| crystal | symmetry | case | expt. | functional | result |
|---|---|---|---|---|---|
| tetragonal scheelite bismuth vanadate | - | r2SCAN-optimized structure | - | G₀W₀@r²SCAN, plus r²SCAN's shift by spin-orbit coupling | computed smallest valence-to-conduction band separation at the same k-point 3.24 eV |
| Sr3Cu2Sc2O5S2 | I4/mmm, no. 139 | - | band gap = 3.3 eV (polycrystal, 295 K, diffuse reflectance), band gap = 3.11 eV (powder, diffuse reflectance) | GW (G₀W₀@r²SCAN) | computed smallest valence-to-conduction band separation at the same k-point 3.33 eV; computed band gap including spin-orbit coupling 3.31 eV; computed smallest same-k valence-to-conduction gap with SOC 3.31 eV |
| barium hexafluorotitanate | R-3m, no. 166 | - | - | GW (G₀W₀@r²SCAN) | computed smallest valence-to-conduction band separation at the same k-point 8.61 eV; computed band gap including spin-orbit coupling 8.49 eV; computed smallest same-k valence-to-conduction gap with SOC 8.61 eV |
| SrAg2Se2 | P-3m1 | - | - | GW (G₀W₀@r²SCAN) | computed smallest valence-to-conduction band separation at the same k-point 1.80 eV; computed band gap including spin-orbit coupling 1.71 eV; computed smallest same-k valence-to-conduction gap with SOC 1.71 eV |
| vanadium monotelluride | P4/nmm, no. 129 | - | - | hybrid DFT (HSE06) | computed smallest valence-to-conduction band separation at the same k-point 0.95 eV |
| Cu2HgSnSe3S | Cm, no. 8 | - | - | GW (G₀W₀@HSE06) | computed smallest valence-to-conduction band separation at the same k-point 0.51 eV |
| Y5Re2O12 | C2/m, no. 12 | - | - | hybrid DFT (HSE06) | computed smallest valence-to-conduction band separation at the same k-point 0.78 eV |
| LuCuO2 | R-3m | - | - | GW (G₀W₀@r²SCAN) | computed smallest valence-to-conduction band separation at the same k-point 4.30 eV; renormalisation factor Z at the valence-band maximum 0.70; renormalisation factor Z at the conduction-band minimum 0.76; computed band gap including spin-orbit coupling 4.00 eV; computed smallest same-k valence-to-conduction gap with SOC 4.27 eV |
| beta-silver iodide | - | geometry optimized at the r²SCAN+rVV10 level | band gap = 2.8 eV (wurtzite, 300 K) | G₀W₀@r²SCAN | computed smallest valence-to-conduction band separation at the same k-point 3.14 eV |
| Rb8I4Br3 | C2/m, no. 12 | - | - | hybrid DFT (HSE06) | computed smallest valence-to-conduction band separation at the same k-point 0.81 eV; computed band gap including spin-orbit coupling 0.61 eV |
| Sr3Lu2O6 | I4/mmm | - | - | GW (G₀W₀@r²SCAN) | computed smallest valence-to-conduction band separation at the same k-point 5.06 eV; computed band gap including spin-orbit coupling 4.79 eV; computed smallest same-k valence-to-conduction gap with SOC 4.81 eV |
| chalcopyrite copper gallium diselenide | I-42d, no. 122 | r2SCAN-optimized structure | band gap = 1.67 eV (chalcopyrite) | G₀W₀@r²SCAN, plus r²SCAN's shift by spin-orbit coupling | computed smallest valence-to-conduction band separation at the same k-point 1.31 eV |
| pyrochlore Y2Ti2O7 | Fd-3m | on the r2SCAN structure | - | evGW0 | computed smallest valence-to-conduction band separation at the same k-point 5.08 eV |
| Li2ZnNpF8 | Cmmm, no. 65 | - | - | hybrid DFT (HSE06) | computed smallest valence-to-conduction band separation at the same k-point 4.12 eV |
| CuInGeSe4 | I-4 | - | CuInGeSe4 (tetragonal): band gap = 1.26 eV | GW (G₀W₀@r²SCAN) | computed smallest valence-to-conduction band separation at the same k-point 1.78 eV; computed band gap including spin-orbit coupling 1.71 eV; computed smallest same-k valence-to-conduction gap with SOC 1.71 eV |
| ThCu2P2 | P-3m1, no. 164 | - | - | GW (G₀W₀@HSE06) | computed smallest valence-to-conduction band separation at the same k-point 0.93 eV; computed band gap including spin-orbit coupling 0.32 eV; computed smallest same-k valence-to-conduction gap with SOC 0.93 eV |